Computed values

| Formula | Symmetry | Case | Method | Remark | Result | expt. |
|---|---|---|---|---|---|---|
| Y5InN6 | P2/m | - | DFT-PBEsol | - | E_f -1.50 eV/atom | - |
| MgAg2SiS4 | I-42m | on the lattice of MgAg2GeS4 | DFT-PBEsol | - | calculated bandgap energy 1.34 eV | - |
| fluorite cadmium fluoride | Fm-3m | -1.5% uniaxial strain along [111] | DD-r2SCANH | - | calculated minimum direct band gap 7.964 eV | unstrained CdF2 (Fm-3m): smallest direct gap = 8.7 eV |
| K2MgH3F | Immm | at 1.5 GPa | DFT-r2SCAN | without LO-TO splitting | maximum zone-center phonon frequency (no LO-TO splitting) 1315 cm^-1 | - |
| B2Al2NAs3 | C2 | - | DFT-r2SCAN | - | E_f -0.28 eV/atom | - |
| MnCuPtAu | Pmmm | - | HSEsol | - | calculated bandgap energy 0.00 eV | - |
| Cs2Sb2OTe3 | P1 | - | DFT-HSE06 | - | calculated bandgap energy 1.91 eV | - |
| Bi2Se2ICl | Cm | - | rVV10 | - | bulk modulus K 22 GPa | - |
| Pb3Sn3S4Se2 | P3m1 | +2% uniaxial strain along [0001] | DFT-HSE06 | - | calculated minimum direct band gap 0.556 eV | - |
| MgScCuSn | F-43m | - | SOGGA11 | doubtful | DOS within ~0.2 eV of EF 0.423 states/eV per atom; average Fermi velocity 4.469 10⁵ m/s | - |
| MgNbIrNi | F-43m | - | SevenNet-l3i5 (machine-learned potential) | without LO-TO splitting | maximum zone-center phonon frequency (no LO-TO splitting) 293 cm^-1 | - |
| Zr4Co4ZnAg | C2/m | - | DFT-r2SCAN | doubtful: the cells may be in different spin or electronic states, so their differences needn't come from the stated change | DOS within ~0.4 eV of EF 0.876 states/eV per atom; ω_max(Γ) of the simulation cell 258.5 cm^-1; ΔH_mix relative to Zr2Co2Ag (Immm) and Zr2Co2Zn (Immm) 19.95 meV atom⁻¹ | - |
| TaMnIrAl | F-43m | - | MACE-MPA-0 (machine-learned potential) | without LO-TO splitting | maximum zone-center phonon frequency (no LO-TO splitting) 294 cm^-1 | - |
| LiSbS2 | Pnma | - | SevenNet-0+D3(BJ) (machine-learned potential) | - | lowest zone-center optical phonon frequency (negative if imaginary) 17.24 cm^-1 | - |
| Rb5H4Cl | Immm | - | DFT-PBEsol | - | average volume per atom 28.4 Å³ per atom | - |
| HfSnSi2CGe3 | Cm | - | DFT-PBEsol | - | DOS within ~0.2 eV of EF 0.250 states/eV per atom; VRH shear modulus G 37.87 GPa; Young's modulus (Voigt–Reuss–Hill average) 98.14 GPa; Poisson's ratio νH in the Hill approximation 0.296; polycrystalline longitudinal elastic wave velocity vl 4.600 km/s; shear sound speed (polycrystalline) 2.477 km/s | - |